DFT results

According to PBE+D3(BJ), an ultrathin sheet of ordered Cd0.5Zn0.5Cl2 (space group #12) (layer count 2) has an electron affinity of 3.91 eV.

According to rev-vdW-DF2, an ultrathin sheet of 3R-InSe (layer count 2) has an electron affinity of 4.86 eV. Measurements on InSe (layered, R3m) find an electron affinity of 4.45 eV (few layers).

According to GGA-PBE, a thin (0001)-oriented layer of Ga2O3 (approx. thickness 9 Å, Y instead of the outermost Ga) has an electron affinity of 1.14 eV.

At the r²SCAN level, a sheet of Mo3SeS2Te3 (remark: doubtful) shows an electron affinity of 3.51 eV.

According to GGA-PBEsol, Ga2AlNP2(100) surface (space group #44) (5.4 Å thick film) has an electron affinity of 4.86 eV.

According to HSE06@PBE, an ultrathin sheet of Hf3Se5S has an electron affinity of 5.17 eV.

At the PBE+D3 level, an ultrathin sheet of ordered GaSe0.75S0.25 (remark: doubtful) shows an electron affinity of 3.86 eV.

At the HSE06@PBE level, SnO2(110) surface (space group #122) (10.3 Å thick film) shows an electron affinity of 5.93 eV. As measured, SnO2 (P42/mnm) has an electron affinity of 4.8 eV.

According to rev-vdW-DF2, a sheet of α-PbO (space group P4/nmm) (3 layers) has an electron affinity of 2.71 eV.

At the GGA-PBEsol level, an ultrathin sheet of Ge4H (bromine replacing the outermost hydrogen) shows an electron affinity of 5.23 eV.

At the GGA-PBEsol level, zircon-type LuVO4(110) surface (space group #141) (7.4 Å thick film) shows an electron affinity of 5.02 eV.

At the GGA-PBEsol level, the (010) surface of CuBiS2 (space group Pnma) (3.9 Å film) shows an electron affinity of 4.14 eV.

At the HSE06@PBE level, Na2PS3(110) surface (space group #12) (11.1 Å thick film) shows an electron affinity of 1.73 eV.

According to DFT-LDA, c-Na3SbS4(001) surface (17.8 Å thick film) has an electron affinity of 4.16 eV.

At the optB88-vdW level, SnGeSeTe(11-20) surface (space group #160) (4.2 Å thick film) shows an electron affinity of 4.11 eV.

At the WC level, B1 NaCl(110) surface (9.9 Å thick film) shows an electron affinity of 1.89 eV. When NaCl (Fm-3m) is measured, the electron affinity is 0.5 eV.

According to AM05, InGa2SbAs2(11-20) surface (space group #156) (4.3 Å thick film) has an electron affinity of 3.55 eV.

According to GGA-PBEsol, HfSnS4(110) surface (space group #74) (10.2 Å thick film) has an electron affinity of 5.10 eV.

At the DFT-LDA level, cuprite-structure Ag2O(111) surface (5.4 Å thick film) shows an electron affinity of 4.89 eV.

According to PBE0@PBE, ordered Ge0.5Si0.5O2(100) surface (space group #31) (5.6 Å thick film) has an electron affinity of 4.28 eV.

According to DFT-LDA, the (11-20) surface of wurtzite CdO (space group P63mc) (7.3 Å film) has an electron affinity of 5.65 eV.

According to RPBE, cubic AlN(110) surface (space group #216) (7.8 Å thick film) has an electron affinity of 3.11 eV. Experimentally, AlN (phase not stated) has an electron affinity of 1.9 eV (clean surface, approximate).

According to DFT-LDA, an ultrathin sheet of B2PN has an electron affinity of 3.42 eV.

According to HSE06@PBE, an ultrathin sheet of CdCl2 (space group #166) (layer count 2) has an electron affinity of 3.82 eV.

At the GGA-PBEsol level, Ag2Tl2AsCl(100) surface (space group #31) (4.6 Å thick film) shows an electron affinity of 3.41 eV.

According to GGA-PBE, Ba5P4(100) surface (space group #62) (8.3 Å thick film) has an electron affinity of 1.55 eV.

At the DFT-LDA level, Cd5HgS6(010) surface (space group #8) (18.9 Å thick film) shows an electron affinity of 4.80 eV.

At the r²SCAN level, YPaO4(110) surface (space group #141) (5.7 Å thick film) shows an electron affinity of 1.47 eV.

According to GGA-PBE, Ga3PAs2(11-20) surface (space group #156) (3.9 Å thick film) has an electron affinity of 3.62 eV.

According to r²SCAN, anti-CdCl2-type Cs2O(11-20) surface (space group #166) (4.1 Å thick film) has an electron affinity of 0.90 eV. Experimentally, Cs2O (R-3m) has an electron affinity of 0.6 eV (n-type).

According to GGA-PBE, the (11-20) surface of BaSrF2I2 (space group R-3m) (8.5 Å film) has an electron affinity of 2.26 eV.

At the GGA-PBEsol level, a (0001) slab of hexagonal diamond (C) (hydrogen-terminated film, 10.4 Å thick) shows an electron affinity of 0.77 eV.